{"formula": "Ta", "sg": "Im-3m", "xc": "DFT (PBE)", "mean atomic volume [Å³ per atom]": 18, "measured": "volume = 18.01 Å³/atom (diffraction)"}
{"formula": "rock-salt TiN", "sg": "Fm-3m", "case": "+1% uniaxial strain along [111]", "xc": "DFT (PBEsol)", "mean atomic volume [Å³ per atom]": 9, "measured": "unstrained TiN (Fm-3m): volume = 9.51 Å³/atom (diffraction)"}
{"formula": "ordered Ga0.5Al0.5N", "sg": "R3m, no. 160", "case": "-0.8% isotropic strain within the (0001) plane", "xc": "DFT (PBEsol)", "strain perpendicular to the (0001) plane [%]": 0.334}
{"formula": "Ti2TaC2N", "sg": "P-3m1, no. 164", "xc": "DFT (PBEsol)", "formation enthalpy [eV/atom]": -1.2}
{"formula": "AlCu", "sg": "R-3m, no. 166", "xc": "DFT (PBEsol)", "phonon contribution to the basal-plane electrical resistivity at room temperature [uOhm cm]": 5.257, "phonon contribution to the c-axis resistivity at room temperature [uOhm cm]": 5.921, "λ_e-ph": 0.317, "300 K electron mean free path [nm]": 15.03, "measured": "AlCu (C2/m): resistivity = 8.7 μΩ cm (295 K), resistivity = 11.4 μΩ cm"}
{"formula": "GaN", "case": "uniaxial strain ε = -3% along [0001]", "xc": "DFT (PBEsol)", "elastic stiffness c33 [GPa]": 379.5, "elastic stiffness c44 [GPa]": 95.45, "strain energy per atom [meV/atom]": 11.79, "Voigt-Reuss-Hill Poisson ratio ν_VRH": 0.279, "aggregate compressional wave velocity V_P [km/s]": 7.451, "polycrystalline transverse sound velocity [km/s]": 4.126, "measured": "unstrained GaN (P63mc): Poisson's ratio = 0.183 (298 K), longitudinal speed of sound = 7.799 km/s (single crystal, average of measured single-crystal elastic constants), transverse speed of sound = 4.44 km/s (from the single-crystal elastic constants); unstrained GaN (wurtzite, P63mc): C33 = 389.9 GPa (single crystal, 303 K, resonant ultrasound spectroscopy with laser-Doppler interferometry), C44 = 105 GPa"}
{"formula": "MoCoNiCu", "sg": "I-4m2, no. 119", "xc": "DFT (PBEsol)", "formation enthalpy [eV/atom]": 0.1}
{"formula": "MgAl2Se4 spinel", "xc": "PET-MAD-S 1.6 (machine-learned potential)", "remark": "without LO-TO splitting", "highest optical phonon frequency at Γ [cm⁻¹]": 384}
{"formula": "MgGeN2", "sg": "P3m1", "case": "+0.75% biaxial strain in the (0001) plane", "xc": "HSE06@PBE", "theoretical E_g [eV]": 1.4, "measured": "MgGeN2 (Pna21): band gap = 4.28 eV (film, optical transmittance)"}
{"formula": "ZnSiN2", "sg": "R-3m", "case": "+2% biaxial strain in the (11-20) plane, other dimensions held", "xc": "PET-OMat-S (machine-learned potential)", "strain energy per atom [meV/atom]": 10.83, "avg. in-plane stress (+ = tension) [GPa]": 9.473}
{"formula": "Sc3AlN4", "sg": "I4/mmm", "case": "-1% biaxial strain in the (001) plane", "xc": "DFT (PBEsol)", "theoretical direct band gap [eV]": 0.254}
{"formula": "Pt2Si", "sg": "I4/mmm", "case": "+1.12% shear strain between [100] and [001]", "xc": "DFT (PBEsol)", "remark": "doubtful: the differences between the cells may be largely numerical noise or rounding", "resistivity ρ at 300 K [uOhm cm]": 4, "measured": "Pt2Si (I4/mmm): resistivity = 35.2 μΩ cm (film, 295 K, four-point probe)"}